First-principles data

Crystal & Space group & Case & Method & Remark & Result & experiment \\
\hline
Ti5C2N3 & R-3m, #166 & - & GGA-PBE & - & DOS within ~0.2 eV of EF 0.319 states/eV per atom & - \\
AlBN2 & P-4m2, #115 & (100) in-plane biaxial strain of +2% & GGA-PBE & - & E_strain 12.51 meV per atom; average in-plane stress (tensile positive) 12.07 GPa & - \\
211 MAX phase V2AlC & - & uniaxial strain ∥ [11-20]: +1.2% & r2SCAN meta-GGA & - & unit cell dimension c 13.08 Å; ρ_calc 4.911 g/cc; mean NN distance 2.187 Å; shortest Al nearest-neighbour distance 2.722 Å; longest center-to-vertex distance in the Al coordination polyhedron 2.921 Å; mean transverse strain ε_trans -0.258 % & unstrained V2AlC (211 MAX phase, P63/mmc): density 4.8 g/cm³; unstrained V2AlC (MAX phase, P63/mmc): a = 2.91, c = 13.1 Å (single crystal) \\
ordered Al2Te0.5Se0.5P & Fmm2, #42 & P = 1.5 GPa & DFT-LDA & - & DOS within ~0.2 eV of EF 0.303 states/eV per atom & - \\
ordered HTa0.5Nb0.5O3 & R32, #155 & - & DFT-LDA & - & ρ_calc 7.077 g/cc; mean NN distance 1.551 Å; lattice parameter along the a axis 4.621 Å; unit cell dimension c 28.31 Å; mean bond length between the H site and its 3 nearest neighbours 1.444 Å & - \\
SrGa2 & P6/mmm & - & GGA-PBEsol & - & ρ_calc 5.029 g/cc; mean NN distance 2.789 Å; lattice parameter along the a axis 4.289 Å; unit cell dimension c 4.707 Å; mean bond length between the Sr site and its 12 nearest neighbours 3.416 Å & a = 4.344, c = 4.732 Å (AlB2 type) \\
HfSiC2 & R3m & - & rSCAN & doubtful & me* 0.60 m_0 & - \\
Ag2CuIn3Sn2 & Pm, #6 & - & PET-OMAD-S (machine-learned potential) & - & atomic volume 21.8 Å^3/atom & - \\
Ba3Fe2O5Te & P4/mmm, #123 & - & r2SCAN+rVV10 & - & DOS within ~0.4 eV of EF 0.306 states/eV per atom; spin polarisation near the Fermi level -48.58 %; maximum local spin moment 3.873 Bohr magnetons & - \\
ordered In0.2Ga0.4Al0.4Sb & Imm2, #44 & (100) in-plane biaxial strain of -1% & GGA-PBEsol & - & longest center-to-vertex distance in the Sb coordination polyhedron 2.781 Å; out-of-plane strain ε⊥ for the (100) orientation 0.667 % & - \\
NbWMo5 & Fmm2 & +0.8% uniaxial strain along [001] & PET-OMAD-S (machine-learned potential) & - & E_strain 0.725 meV per atom; uniaxial stress (tension positive) 1.794 GPa & - \\
ordered Ti0.75Hf0.25 & P63/mmc, #194 & - & r2SCAN meta-GGA & - & DOS within ~0.2 eV of EF 0.917 states/eV per atom & - \\
ferroelectric orthorhombic ZrO2 & - & under biaxial strain of -1.5% in the (001) plane, other dimensions fixed & GGA-PBEsol & - & static dielectric constant κ 23.7 & unstrained ZrO2 (phase not stated): static permittivity 25 (approximate value) \\
Cd3BN3 & P4/mmm, #123 & at the lattice parameters of Mn3BN3 & r2SCAN meta-GGA & - & DOS within ~0.2 eV of EF 0.088 states/eV per atom & - \\
Hf2GeTiO8 & P-4m2, #115 & - & PET-OMat-S (machine-learned potential) & - & atomic volume 10.8 Å^3/atom & - \\
ordered ScGa0.5Al0.5O3 & Cm, #8 & - & SevenNet-l3i5 (machine-learned potential) & - & atomic volume 11.4 Å^3/atom & - \\
Cs2NaScF6 & Fm-3m & - & CHGNet 0.3.0 (machine-learned potential) & - & bulk modulus 28 GPa & - \\
WSnSe4 & Pmn21 & - & DFT-LDA & - & E_form -0.28 eV per atom & - \\
GaAlBAs3 & P63mc, #186 & - & PBE+D3(BJ) & - & E_form 0.17 eV per atom & - \\
MgSiN2 & P3m1 & at 3 GPa & GW (G0W0 from PBE) & - & calculated minimum vertical band gap 2.950 eV & MgSiN2 (Pna21): smallest direct gap 6.35 eV (film, optical transmittance) \\
Al2GaP2As & P3m1 & +3% biaxial strain in the (10-10) plane & TASK & - & calculated VBM–CBM gap 1.84 eV & - \\
Ni2PtPd & C2/m, #12 & - & GGA-PBE & - & magnetization M 0.51 Bohr magnetons per atom & - \\
In2O3 & P-3m1, #164 & - & r2SCAN meta-GGA & - & calculated minimum vertical band gap 1.317 eV & In2O3 (cubic bixbyite, Ia-3): band gap 2.9 eV \\
CaZn2N2 & P-3m1 & - & GGA-PBEsol & - & lowest optical phonon frequency at Γ (imaginary shown as negative) 152.8 cm⁻¹ & - \\